Calculated properties

formula	space group	system	measured	functional	theoretical bandgap [eV]
V3Cu2	I4/mmm	at 6 GPa	-	PBEsol	0.00
Mg2ZrO4	C2/m	-	-	r2SCAN	4.48
Ag2ZnPbSe4	I-4	on the lattice of Ag2ZnGeSe4	-	HSE06	0.30
RuZn2Al6	P-62m	-	-	HSEsol	0.00
NiC2N2S2	P-1	-	NiC2N2S2 (C2/m): band gap 2.5 eV (powder, diffuse reflectance)	PBEsol+DMFT	2.57
ordered Zn0.75Cd0.25S0.5Se0.5	Cm	-	-	GLLB-SC	2.41
Na2TlInCl4	P2/m	on the lattice of Na2TlInBr4	-	HSE06	3.76
ZrZn2Si	P4/mmm	-	-	HSE06	0.00
Ca3SbBrCl2	P4/mmm	-	-	DD-r2SCANH	3.39
BeZnGe2As4	I-4	-0.5% uniaxial strain along [110]	-	HSE06	1.26
ordered In0.5Al0.5Se	R3m	-	-	AM05	0.00
SrGe2	I41/amd	-	-	PBEsol	0.00